Simulation summary

Q: What does HSE give for Rb₂BaO₂ in #12?
A: The calculated largest spacing between adjacent energy levels near the Fermi level is 0.810 eV and the calculated energy gap between occupied and unoccupied states is 0.810 eV.

Task: estimate the HISS result for AlB4P3As2 in R3m.
Answer: calculated largest spacing between adjacent energy levels near the Fermi level 1.185 eV and calculated energy gap between occupied and unoccupied states 1.185 eV

Q: What does N12 give for F incorporated on the C sublattice (F_C) in Sc₄C₃ in #220 (1 of 12 replaced) (remark: doubtful: a missing or small moment may come from starting with too little spin, or none)?
A: The calculated largest spacing between adjacent energy levels near the Fermi level is 0.453 eV.

Q: What does HSE give for C incorporated on the Ge sublattice (C_Ge) (site 6 of 8) in Ge₄Si₃ in #8 (1 of 24 replaced)?
A: The calculated largest spacing between adjacent energy levels near the Fermi level is 1.039 eV and the calculated energy gap between occupied and unoccupied states is 1.039 eV.

Q: What does TM give for a neutral Sn vacancy (V_Sn) (site 2 of 2) in CaSn₄Se₅ in #71 (30-atom supercell)?
A: The calculated largest spacing between adjacent energy levels near the Fermi level is 0.392 eV and the calculated energy gap between occupied and unoccupied states is 0.000 eV.

Q: What does r2SCAN+rVV10 give for N incorporated on the O sublattice (N_O) in Cs₄RhO₄ in #12 (1 of 16 replaced)?
A: The calculated largest spacing between adjacent energy levels near the Fermi level is 0.517 eV and the calculated energy gap between occupied and unoccupied states is 0.517 eV.

Q: What does HSE06+D3(BJ) give for I incorporated on the Te sublattice (I_Te) (3-fold site) in MgGa₂Te₄ in #166 (6.25% I substitution)?
A: The calculated largest spacing between adjacent energy levels near the Fermi level is 0.437 eV and the calculated energy gap between occupied and unoccupied states is 0.000 eV.

Task: estimate the evGW0@r2SCAN result for a neutral I-on-Na antisite defect (I_Na) in NaICl₂ in #166 (28-atom supercell) (remark: doubtful).
Answer: calculated largest spacing between adjacent energy levels near the Fermi level 1.949 eV and calculated energy gap between occupied and unoccupied states 1.949 eV

Q: What does HSE give for zinc-blende BeS in F-43m?
A: The calculated largest spacing between adjacent energy levels near the Fermi level is 4.096 eV and the calculated energy gap between occupied and unoccupied states is 4.096 eV.
In the lab, it shows a band gap of 5.5 eV.

Q: What does WC give for Sn incorporated on the Bi sublattice (Sn_Bi) (site 2 of 2) in xilingolite (Pb₃Bi₂S₆) (12.5% Sn substitution) (remark: doubtful)?
A: The calculated largest spacing between adjacent energy levels near the Fermi level is 0.249 eV.

Task: estimate the HSE result for CsSrSbBr₆ in #149.
Answer: calculated largest spacing between adjacent energy levels near the Fermi level 3.908 eV and calculated energy gap between occupied and unoccupied states 3.908 eV

Task: estimate the HISS result for Ru substituting for Ge in clinopyroxene MgGeO3 in C2/c (1 in 8).
Answer: calculated largest spacing between adjacent energy levels near the Fermi level 3.779 eV and calculated energy gap between occupied and unoccupied states 3.779 eV
In the lab, undoped MgGeO3 (Pbca) shows an optical gap of 5.68 eV (polycrystal, 295 K, diffuse reflectance).

Task: estimate the r²SCAN result for Ge incorporated on the C sublattice (Ge_C) in cadmium cyanamide in #166 (1 of 16 replaced).
Answer: calculated largest spacing between adjacent energy levels near the Fermi level 2.016 eV and calculated energy gap between occupied and unoccupied states 2.016 eV

Q: What does HSE give for Ca₄PdO₆ in #167?
A: The calculated largest spacing between adjacent energy levels near the Fermi level is 3.574 eV and the calculated energy gap between occupied and unoccupied states is 3.574 eV.

Q: What does MS0 give for In incorporated on the Sn sublattice (In_Sn) (site 3 of 3) in Sn₄S₄Se₃Te in #8 (1 of 8 replaced)?
A: The calculated largest spacing between adjacent energy levels near the Fermi level is 0.323 eV and the calculated energy gap between occupied and unoccupied states is 0.000 eV.

Task: estimate the HSE result for Ru incorporated on the Mg sublattice (Ru_Mg) in magnesium acetylide in #136 (12.5% Ru substitution).
Answer: calculated largest spacing between adjacent energy levels near the Fermi level 2.989 eV and calculated energy gap between occupied and unoccupied states 2.989 eV

Task: estimate the GGA-PBEsol result for Re incorporated on the Fe sublattice (Re_Fe) in K₂FeC₄O₄ in #70 (1 of 4 replaced).
Answer: calculated largest spacing between adjacent energy levels near the Fermi level 2.008 eV and calculated energy gap between occupied and unoccupied states 0.038 eV

Task: estimate the HSEsol result for Cu₂CdSnTe₄ in #121 (remark: doubtful).
Answer: calculated largest spacing between adjacent energy levels near the Fermi level 0.756 eV

Q: What does MS-B86bl give for a neutral F vacancy (2-fold site) in Ag3CuF8 in R-3m (24-atom cell)?
A: The calculated largest spacing between adjacent energy levels near the Fermi level is 1.070 eV and the calculated energy gap between occupied and unoccupied states is 0.000 eV.

Task: estimate the HSE result for a neutral H interstitial in SiGe in R3 (48-atom cell).
Answer: calculated largest spacing between adjacent energy levels near the Fermi level 0.639 eV and calculated energy gap between occupied and unoccupied states 0.000 eV
Experimentally, Si0.5Ge0.5 (alloy, amorphous) has an optical gap of 1.43 eV (film, hydrogenated a-Si,Ge:H, about 50 at.% Ge, magnetron sputtered, Tauc plot).

Task: estimate the r2SCAN+D3(BJ) result for Sr incorporated on the Ca sublattice (Sr_Ca) in davemaoite (calcium metasilicate) in #221 (25% Sr substitution).
Answer: calculated largest spacing between adjacent energy levels near the Fermi level 4.754 eV and calculated energy gap between occupied and unoccupied states 4.754 eV

Q: What does HSE give for a neutral Fr-on-Rb antisite defect (Fr_Rb) in FrRbSb₃ in #69 (30-atom supercell)?
A: The calculated largest spacing between adjacent energy levels near the Fermi level is 0.531 eV and the calculated energy gap between occupied and unoccupied states is 0.531 eV.

Q: What does HSE give for a neutral Al vacancy (V_Al) (site 2 of 2) in Lu₃AlO₆ in #148 (40-atom supercell)?
A: The calculated largest spacing between adjacent energy levels near the Fermi level is 5.458 eV, the total spin moment m_s of the cell is 3 Bohr magnetons and the largest atomic spin magnetic moment is 0.403 Bohr magnetons.

Task: estimate the HSE result for Br incorporated on the S sublattice (Br_S) (site 2 of 3) in Cu₃AsS₄ in #31 (1 of 16 replaced).
Answer: calculated largest spacing between adjacent energy levels near the Fermi level 1.220 eV and calculated energy gap between occupied and unoccupied states 0.000 eV
As measured, undoped Cu3AsS4 (Pmn21) has a band gap of 1.24 eV.